Computed values

| crystal | symmetry | theory | result | experiment |
|---|---|---|---|---|
| Ce<sub>3</sub>Al | P6<sub>3</sub>/mmc, hexagonal | r2SCAN+D3 | cell length a 6.697 Å; lattice parameter c 5.265 Å | a = 7.04, c = 5.451 Å (α, hexagonal) |
| Ag2Mo2O7 | P-1 | r2SCAN+rVV10 | cell length a 6.074 Å; length of lattice vector b 7.394 Å; lattice parameter c 7.632 Å; interaxial angle alpha 111.53 °; interaxial angle β 92.20 °; unit cell angle ∠(a, b) 114.18 ° | a = 6.097, b = 7.507, c = 7.678 Å (295 K, powder XRD, on the paper's own axes) |